compound & space group & case & theory & remark & result & measured \\
\hline
rutile tin dioxide & P4$_2$/mnm, tetragonal & -1% uniaxial strain along [001] & rigid-ion Morse (force field) & without LO-TO splitting & ω$_{max}$(Γ) 860 1/cm & unstrained SnO2 (rutile, P42/mnm): highest zone-centre phonon 779.2 cm⁻¹ (powder, Raman) \\
Al$_2$NP & P$\bar{4}$m2, tetragonal & - & PET-OMat-S (machine-learned potential) & - & compression modulus 120 GPa & - \\
Al$_2$SiS & I$\bar{4}$2d, tetragonal & - & DFT (PBEsol) & - & m$_e$* 0.33 mₑ & - \\
β′-molybdenum trioxide & - & +6.75% shear strain between [010] and [001] & DFT (PBEsol) & - & strain energy 5.608 meV per atom; shear stress σ$_s$ 2.432 GPa & - \\
Cu2InAlS3Se & P1 & - & DFT (PBEsol) & - & lowest zone-center optical phonon frequency (negative if imaginary) 67.49 1/cm & - \\
AlGa$_2$NSb$_2$ & I$\bar{4}$m2, tetragonal & - & DFT-LDA & - & density of states within about 0.2 eV of the Fermi energy 0.347 states/eV per atom & - \\
GaNiFe$_2$ inverse Heusler alloy & - & - & DFT (r2SCAN) & - & density of states within about 0.2 eV of the Fermi energy 0.488 states/eV per atom; average v$_F$ 4.446 10⁵ m/s; spin polarization near the Fermi level -25.17 %; maximum site-projected spin moment 2.877 Bohr magnetons & - \\
ZnN6 & C2 & - & optB88-vdW & - & hole effective mass (harmonic mean over directions) 1.862 mₑ & - \\
HfTi2V6Mn3 & Immm & - & r2SCAN-L & doubtful: it includes the strain energy of another functional's geometry & heat of formation -0.11 eV/atom & - \\
ZnNaKO$_2$ & C2/c, monoclinic & - & hybrid DFT (HSE06) & - & V/N 15.1 Å³ per atom & ZnNaKO2 (P21/c): volume 15.13 Å³/atom (diffraction) \\
RbBa2TlI6 & R3 & - & DFT (r2SCAN) & - & heat of formation -1.85 eV/atom & - \\
Cu2Co2PtNi & P4/mmm & - & PET-OMat-S (machine-learned potential) & without LO-TO splitting & ω$_{max}$(Γ) 266 1/cm & - \\
MoYN$_3$ & P2$_1$/m, monoclinic & - & PET-OMAD-S (machine-learned potential) & - & heat of formation -1.02 eV/atom & - \\
AlLuLa$_2$O$_6$ & P2$_1$/c, monoclinic & on the lattice of La2LuScO6 & hybrid DFT (HSE06) & - & computed energy band gap 6.07 eV & - \\
InAl3P2As2 & Amm2 & - & DFT (r2SCAN) & - & V/N 22.9 Å³ per atom & - \\
Mg$_4$SeO$_3$ & Pm$\bar{3}$m, cubic & - & DD-r2SCANH & - & computed energy band gap 5.83 eV & - \\
Si$_3$C & Pmn2$_1$, orthorhombic & -1% biaxial strain in the (100) plane & hybrid DFT (HSE06) & - & computed energy band gap 0.00 eV & - \\
EuGe2-type barium disilicide & - & at 2 GPa & DFT-LDA & - & density of states within about 0.2 eV of the Fermi energy 0.378 states/eV per atom & - \\
Ag$_2$TeF$_6$ & R$\bar{3}$, rhombohedral & - & DFT (r2SCAN) & doubtful: it includes the strain energy of another functional's geometry & heat of formation -1.66 eV/atom & - \\
Cu$_2$GeS$_2$Te & Imm2, orthorhombic & - & mBJ & - & hole effective mass (harmonic mean over directions) 0.388 mₑ & - \\
Al$_3$P$_2$As & I$\bar{4}$m2, tetragonal & at 1 GPa & DFT (PBEsol) & - & V/N 21.0 Å³ per atom & - \\
Mg$_3$Sr$_3$N$_2$Sb$_2$ & Fmmm, orthorhombic & - & DFT-LDA & - & V/N 21.0 Å³ per atom & - \\
Sr2CdSi & Amm2 & - & hybrid DFT (HSE06) & - & compression modulus 32 GPa & - \\
Zn$_4$SSe$_2$Te & R3m, rhombohedral & - & DFT (r2SCAN) & without LO-TO splitting & ω$_{max}$(Γ) 309 1/cm & - \\
In$_2$Ga$_3$S$_2$ & R$\bar{3}$m, rhombohedral & - & PET-OMAD-S (machine-learned potential) & - & lowest zone-center optical phonon frequency (negative if imaginary) -81.30 1/cm & - \\
EuFeCoP2 & I-4m2 & - & DFT (PBEsol) & - & computed energy band gap 0.00 eV & - \\
BiMg$_2$SbO$_6$ & R$\bar{3}$, rhombohedral & - & DFT (r2SCAN) & doubtful & hole effective mass (harmonic mean over directions) 1.189 mₑ & - \\
SnZn$_2$Ba$_2$As & P$\bar{6}$m2, hexagonal & - & MACE-MPA-0 (machine-learned potential) & - & polycrystalline shear modulus in the Voigt-Reuss-Hill approximation 20.35 GPa; Young's modulus E in the Hill approximation 51.33 GPa; elastic stiffness constant C$_{11}$ 71.70 GPa; elastic stiffness constant C$_{12}$ 27.90 GPa; elastic stiffness constant C$_{13}$ 23.27 GPa; elastic stiffness constant C$_{33}$ 42.59 GPa & - \\
GaCaH$_5$ & P2$_1$, monoclinic & +2% biaxial strain in the (001) plane & DFT-LDA & - & V/N 10.0 Å³ per atom & - \\
Cu$_2$Mg$_2$Ba$_3$P$_4$ & P$\bar{3}$m1, trigonal & on the lattice of Ba3Mg2Cu2As4 & WC & - & computed minimum vertical band gap 0.836 eV & - \\
monoclinic tungsten trioxide & P2$_1$/c, monoclinic & +1% uniaxial strain along [010] & hybrid DFT (HSE06) & doubtful: the cells may differ in a second way, such as a distortion that only some of them made, so their differences needn't come from the stated change; without LO-TO splitting & ω$_{max}$(Γ) 1115 1/cm & - \\
L12 Cu$_3$Pt & - & +1% uniaxial strain along [110] & DFT (r2SCAN) & without LO-TO splitting & ω$_{max}$(Γ) 233 1/cm & - \\